KBe2(BO3)F2 (R-3c): calculated and measured properties

### Volume
| source | value | notes |
|---|---|---|
| PET-OMat-S (machine-learned potential) | 12.47 Å³/atom | calculated |
| GGA-PBEsol | 11.85 Å³/atom | calculated |
| r²SCAN | 11.6 Å³/atom | calculated |
| MACE-MPA-0 (machine-learned potential) | 12.78 Å³/atom | calculated |
| r2SCAN+rVV10 | 11.19 Å³/atom | calculated |
| PBE+D3 | 12.05 Å³/atom | calculated |
| SevenNet-0 (machine-learned potential) | 12.3 Å³/atom | calculated |
| SevenNet-l3i5+D3(BJ) (machine-learned potential) | 11.81 Å³/atom | calculated |
| measured | 11.77 Å³/atom | 298 K, diffraction |
| measured | 11.75 Å³/atom | 291 K, diffraction |

### Lattice constant c
| source | value | notes |
|---|---|---|
| GGA-PBEsol | 37.6 Å | calculated |
| r²SCAN | 36.86 Å | calculated |
| measured | 37.487 Å | 291 K, diffraction |

### Lattice constant a
| source | value | notes |
|---|---|---|
| r²SCAN | 4.43 Å | calculated |
| GGA-PBEsol | 4.431 Å | calculated |
| measured | 4.42 Å | 291 K, diffraction |
| measured | 4.429 Å | R-3c layered structure, 300 K, synchrotron powder XRD |
| measured | 4.422 Å | 298 K, diffraction |

### Bulk modulus
| source | value | notes |
|---|---|---|
| r²SCAN | 53.8 GPa | calculated |
| r2SCAN+rVV10 | 55 GPa | calculated |
| measured | 31 GPa | synchrotron powder XRD to 10.2 GPa |